Simulation summary

| compound | space group | system | functional | remark | result | experimental value |
|---|---|---|---|---|---|---|
| free-standing (011) slab of polar orthorhombic (Pca21) ZrO₂ with 8 cation layers | - | polar axis c, with 1 × (NH2⁻ added on the positive face and H⁺ added on the negative face) per 38 Å² cell | PBEsol on r2SCAN+rVV10 geometries | not checked against measurements | specific surface energy (mean of both faces, relative to the crystal and free NH3 at 0 K) 1.19 J/m²; E_form from bulk monoclinic P21/c and free molecular NH₃ at 0 K 403.7 meV per cation; energy of the parent bulk crystal relative to the bulk monoclinic (P21/c) phase 52.3 meV per cation | - |
| beta-Ga₂O₃ | C2/m | beryllium replacing gallium, charge -1, on the Ga site with 4 O at 1.84 to 1.87 Å | r²SCAN | such values missed their lab check, which had only other elements | initial-state chemical shift of the Ga 2p binding energy with respect to the defect-free host, averaged over 2 atoms located 2.9 Å from the center of the defect -0.43 eV; initial-state chemical shift of the Ga 2p binding energy with respect to the defect-free host, averaged over 4 atoms located 3.2 Å from the center of the defect -0.34 eV; initial-state chemical shift of the gallium 2p binding energy for one atom 3.3 Å from the centre of the defect, referenced to the perfect lattice -0.39 eV; initial-state chemical shift of the Ga 2p binding energy with respect to the defect-free host, averaged over 2 atoms located 3.4 Å from the center of the defect -0.41 eV | - |
| the gas-phase reaction Ga(NEt2)3 → GaH(NEt2)2 + EtN=CHMe | - | - | r2SCAN-D4//PBE0-D3(BJ) | not checked against measurements | ΔH_rxn at 298 K 89.9 kJ mol⁻¹ | - |
| CCC* → C2* + C* on Si-terminated Mo₃Si(110) | - | - | harmonic transition-state theory on r2SCAN+rVV10//rev-vdW-DF2 | the same calculation in rev-vdW-DF2 missed its lab check on barriers | 200 °C forward rate constant, log10(k/s⁻¹) 0.2; 300 °C forward rate constant, log10(k/s⁻¹) 2.5; 400 °C forward rate constant, log10(k/s⁻¹) 4.2; lg(k_rev/s⁻¹) at 300 °C, site-normalised, unit coverages 4.8 | - |
| the reaction SiHF2* → SiHF* + F* on Si-terminated NbSi2(10-12) | - | - | harmonic transition-state theory on RPBE//rev-vdW-DF2 | - | 200 °C forward rate constant, log10(k/s⁻¹) 7.8; 300 °C forward rate constant, log10(k/s⁻¹) 8.6; 400 °C forward rate constant, log10(k/s⁻¹) 9.1 | - |
| pristine (010) facet of Pnma NiSi (smallest lattice constant b) | - | N atom (bonded to N) of intact adsorbed N2, coverage 0.89 per nm² | r2SCAN on r2SCAN+rVV10 geometries | the thin slab distorts; the surface is metastable, as it has a lower form | Bader charge on N in the ground state 0.18 e; Bader charge on core-ionised N, counting the hole's positive charge -0.63 e; Bader electron gain ΔN of the adsorbate in response to core ionization (overestimates the transferred charge) 0.99 | - |
| a-AlOF | - | reaction Al* + 3 F* + H(Me2amd)(g) → Al vacancy + AlF2(Me2amd)(g) + HF(g) (Me2amd = N,N'-dimethylacetamidinate) at a top Al atom (originally bonded to 4 F and 2 O), in a rebuilt form of the surface, 1.39 nm² cell | rev-vdW-DF2//r2SCAN+rVV10 | r2SCAN+rVV10 missed its lab check on which materials etch; one site of one small amorphous model | ΔE_rxn per atom removed (overall reaction) 4.31 eV | - |
| the gas-phase ion-pair formation e⁻ + TeO2F → TeOF⁺ + O⁻ + e⁻ | - | - | r2SCAN-D4//ωB97X-D3(BJ) | not checked against measurements | thermochemical threshold at 0 K 10.64 eV | - |
| amorphous oxide of In and Ga in the atomic ratio 1:2 | - | In atom (neighbours O at 2.03, 2.07, 2.09 and 2.13 Å; nearest metal Ga at 3.00 Å; 2.09 Å from the defect) at an O vacancy (charge +1; the missing O was bonded to 2 In and 2 Ga; nearest metals Ga at 1.8 Å, In at 2.1 Å, In at 2.2 Å, Ga at 2.5 Å and Ga at 3.8 Å) | LAK on r2SCAN geometries | a learned potential made the glass; this form is never the stable one in HSE06 | spin-up minus spin-down s-electron count in the atomic PAW sphere 0.008 electrons; p contribution to the atom's net spin in its projector augmented-wave (PAW) sphere 0.009 electrons; d-orbital spin population in the atom's PAW sphere 0.009 electrons | - |
| cyclo-CCHCH(O)CHCHCH adsorbed on W(110) | - | - | rev-vdW-DF2 | - | shortest O-W distance (adsorbate O, surface W) 2.10 Å; shortest C-W distance (adsorbate C, surface W) 2.18 Å; d_O–C of the adsorbed species 1.52 Å; longest C–C bond in the adsorbed species 1.52 Å | - |
| V_O near the a-HfO₂/a-Al₂O₃ interface | - | 5.2 Å into the amorphous HfO2 from interface 2, at a site bonded to 4 Hf | HSE | one site in one model | M_tot (spin) for charge state +1 1 μ_B; shortest Hf···Hf separation across the vacancy, charge state +1 3.36 Å; largest Hirshfeld atomic magnetic moment, on Hf, in charge state +1 0.25 μ_B | - |
| (101̄0) surface of AlN with one NH₂ group bound to each outermost aluminum atom and one hydrogen atom to each outermost nitrogen atom | - | N atom (in AlClH2N; bonded to 2 H and Al; accepting 2 H bonds from N, donating an H bond to N) of the adsorbed product of the step N-AlMeCl* + NH3 → N-AlCl(NH2)* + CH4 (earlier: AlMe2Cl monomer binds at N-H and loses Me as CH4), coverage 1.08 per nm² | r2SCAN ΔSCF on r2SCAN+rVV10 geometries | its lab check passed, but had no case like this; the product may have lower forms | binding energy Eb of the nitrogen 1s level with respect to the vacuum level of the surface without adsorbates (calibrated to one measured line) 401.85 eV; N 1s BE shift from the substrate signal 0.98 eV; initial-state part of BE(N 1s) − BE(substrate N 1s) -0.12 eV; final-state contribution to the N 1s core-level shift relative to the substrate peak 1.10 eV | - |
| a free-standing (112) film of 6 cation layers cut from anatase (I41/amd) TiO2 | - | with 1 NH3 taken up on each face per 29 Å² cell | r2SCAN+rVV10 | not checked against measurements; sensitive to the arrangement of H; the k-mesh can miss a band edge | electron affinity (EA) based on the bulk conduction band edge, averaged over the top and bottom surfaces 3.73 eV | - |
| amorphous oxide of In and Ga in the atomic ratio 1:1 | - | O atom (neighbours Ga at 1.90 Å (which has 4 O), Ga at 1.96 Å (4 O), In at 2.27 Å (5 O), In at 2.32 Å (5 O); 2.5 Å from the defect) at an O vacancy (charge +2; the missing O was bonded to 1 In and 2 Ga; nearest metals In at 2.1 Å, Ga at 2.2 Å, Ga at 2.3 Å, Ga at 2.7 Å and Ga at 3.2 Å), 1 eV broadening, energy scale calibrated to ZnO's measured peak | r2SCAN with a full core hole | not checked against measurements; a learned potential made the glass; includes a lasting rearrangement of the glass | oxygen K-edge photoabsorption cross section at peak 1 of 2 1.17 Mb; σ_abs at O K-edge peak 2 of 2 0.86 Mb | - |
| HfZrO4 | Pc | vacancy of O, on the O site with 2 Hf + 2 Zr neighbours at a mean 2.19 Å, net spin 0 μB at charge 0 and 1 μB at charge -1, in a metastable form at charge 0 | r²SCAN | the host also self-traps holes; such values missed their lab check | emission FWHM at 0 K for hole capture in charge state -1 0.47 eV | - |
| hcp Pb | P63/mmc | - | GGA-PBEsol | the lattice has imaginary phonons at 295 K in one or more functionals | unit-cell parameter a 3.467 Å; cell parameter along the c axis 5.7391 Å | a = 3.48, c = 5.59 Å (diffraction) |